Computed values

crystal  space group  system  observed  functional  remark  highest Γ-point phonon frequency [1/cm]
Ag3Mo4  Fmmm, #69  -  -  EAM (force field)  doubtful: it relaxed to a cell whose proportions differ from the given one's by over 8%; without LO-TO splitting  248
GaNi4Y4  C2/m, #12  -  -  SevenNet-0 (machine-learned potential)  without LO-TO splitting  217
L10 FeNi  P4/mmm  at 4 GPa  -  PBEsol  without LO-TO splitting  311
Bi4Te2S  R-3m, #166  -  -  LDA  without LO-TO splitting  197
Ba2Ag4InSn3  P-4m2  -  -  PBEsol  without LO-TO splitting  160
FeLa2BaO6  R-3, #148  -  -  MACE-MPA-0 (machine-learned potential)  without LO-TO splitting  455
Sr3As2  P-3m1  -  -  r²SCAN  doubtful: it relaxed to a cell whose proportions differ from the given one's by over 8%; without LO-TO splitting  167
LiLuBaTe3  P2_1/m, #11  -  -  PET-MAD-S 1.6+D3(BJ) (machine-learned potential)  without LO-TO splitting  357
rhombohedral arsenic  -  -  highest zone-centre phonon 257 cm⁻¹ (A1g mode, crystalline As, Raman spectroscopy)  vdW-DF3-opt2  without LO-TO splitting  242
WAlInSe6  P-31c, #163  -  -  PET-MAD-S 1.6 (machine-learned potential)  without LO-TO splitting  302
anhydrous phase B (Mg14Si5O24)  -  (001)-plane biaxial strain: -1%  -  PBEsol  without LO-TO splitting  1034
Rh5Cr  Cmmm, #65  -  -  MACE-MPA-0 (machine-learned potential)  without LO-TO splitting  216
AgCd  Pm-3m  -  -  PBEsol  without LO-TO splitting  138
Rb2NaCoH6  P-3m1  -  -  AM05  without LO-TO splitting  1739
Ca6Cr2O  Fm-3m  -  -  PET-OMat-S (machine-learned potential)  not the ground state; without LO-TO splitting  257
PbLa2BaO6  R-3, #148  -  -  MACE-MPA-0 (machine-learned potential)  without LO-TO splitting  548
MoWO6  P4mm  -3% biaxial strain in the (001) plane, other dimensions held  -  r²SCAN  without LO-TO splitting  1135
W8Ta2Hf  C2/m, #12  -  -  PBEsol  without LO-TO splitting  213
AgAlSnS4  C2  -  -  PET-OMAD-S (machine-learned potential)  without LO-TO splitting  451
AgRh2Fe  P4/mmm, #123  -  -  PBEsol  not the ground state; without LO-TO splitting  278
CuPt4Mn3  P4/mmm, #123  -  -  r²SCAN  not the ground state; doubtful: it relaxed to a cell whose proportions differ from the given one's by over 8%; without LO-TO splitting  259
GaSc3Ba2O8  P3, #143  -  -  PBEsol  without LO-TO splitting  875
Mo4Nb  C2/m, #12  -  -  MACE-MPA-0 (machine-learned potential)  without LO-TO splitting  245
carbon bisulfide  Cmce, #64  -  highest zone-centre phonon 1530 cm⁻¹ (ATR infrared)  rVV10  without LO-TO splitting  1508
ordered Ga0.25Al0.75P  Pmm2, #25  (100)-plane biaxial strain: +0.75%  -  GAM  without LO-TO splitting  431
C8H6Se2  P2_1/c, #14  3 GPa  -  PET-OMat-S+D3(BJ) (machine-learned potential)  without LO-TO splitting  3192
GaAl2Co4Mn  Pmmm, #47  -  -  PBEsol  without LO-TO splitting  373
C6H14N4O4Se2  P-1  -  -  rVV10  without LO-TO splitting  3434
SrGeH6  R-3m, #166  -  -  PBEsol  without LO-TO splitting  1725
Ag5Ni2RuTi2  P4/mmm, #123  -  -  PBEsol  without LO-TO splitting  234
CrSO4  C2/c  -  -  PBEsol  without LO-TO splitting  1128
Ni9Co2Mn  P4/mmm, #123  -  -  r²SCAN  without LO-TO splitting  301